A (100)-oriented film of ZrCo2P2 (thickness: approx. 7 Å, indexing: ordered cell, substitution: Cu for outermost Co) was studied in HSE12, where its density of states within about 0.2 eV of the Fermi level equals 0.317 states/eV per atom. A neutral vacancy on the francium sublattice in FrBe2BO3F2 (R32, #155) (periodic cell with 36 atoms) was studied in DFT (r2SCAN), where its net spin moment of the cell equals 1 μB and its largest spin moment on one atom equals 0.071 μB. Within DFT-PBEsol, the (11-20) surface of CsRbAuCl (R3m) (14.4 Å film) is found to have a surface energy of 0.2 J/m2. Measurements on Cd0.6Mg0.4Te (alloy, F-43m) find a band gap of 2.35 eV (film, 5 K). Within DFT-PBEsol, a neutral Mg vacancy (site 2 of 2) in Mg2Cd3Te5 (Cm) (30-atom cell) is found to have a calculated widest gap near the Fermi level of 1.209 eV and a calculated gap between filled and empty levels of 0.000 eV. Hf5ZrRuS (P1, #1) was studied in PET-OMat-S (machine-learned potential), where its energy of formation equals -0.4 eV/atom. A (0001) slab of Rh2Cu2Zn3 (R-3m, #166) (12.0 Å thick film) was studied in hybrid DFT (HSE06), where its work function equals 4.6 eV. Within WC, a (11-20) slab of SrAuAs (P-6m2, #187) (6.7 Å thick film) is found to have a calculated band gap of 0.0 eV. A (11-20) slab of NaLi2LaP2 (P-3m1, #164) (8.6 Å thick film) was studied in MS0, where its ionization energy equals 3.8 eV. Within DFT-PBEsol, a neutral native scandium interstitial in ScGaO3 (R3, #146) (supercell size: 40 atoms, reference: pure elements) is found to have a defect formation energy of 0.7 eV. Within HSEsol, a sheet of MnFeS2 (P-4m2) (1 layer) is found to have a calculated band gap of 0.0 eV. Cd4AlZn7S12 (Cm, #8) (near pair) was studied in DFT (LDA) (remark: doubtful: it includes the strain energy of another functional's geometry), where its interaction energy of the pair (negative for attraction) equals 0.143 eV. Pb substituting for Ge in Li2VGeO5 (P4/nmm) (1 in 4) was studied in HSEsol (remark: doubtful), where its calculated widest gap near the Fermi level equals 2.192 eV. CsPbI2Br (Cmc2_1, #36) was studied in DFT (r2SCAN), where its shear modulus (Hill average) equals 6.82 GPa, its Young's modulus (Hill average) equals 17.82 GPa, its energy of mixing from CsPbI3 and CsPbBr3 in the Cmcm structure equals 8.392 meV/atom, its Poisson's ratio (Hill average) equals 0.306, its longitudinal speed of sound in a polycrystal equals 2.188 km/s and its transverse speed of sound in a polycrystal equals 1.158 km/s. Pb substituting for Al in Rh3Al (P4/mbm) (1 in 8) was studied in SOGGA (remark: doubtful: it includes the strain energy of another functional's geometry), where its substitution energy equals 2.6 eV. Within DFT (LDA), neutral niobium on the gold site in Nb2RhAu2 (Immm, #71) (periodic cell with 35 atoms) is found to have a density of states within about 0.4 eV of the Fermi level of 0.738 states/eV per atom. An atomically thin sheet of NiPSe3 (R-3, #148) (layer count 2) was studied in r2SCAN+D3(BJ) (remark: not the ground state), where its largest spin moment on one atom equals 1.339 μB.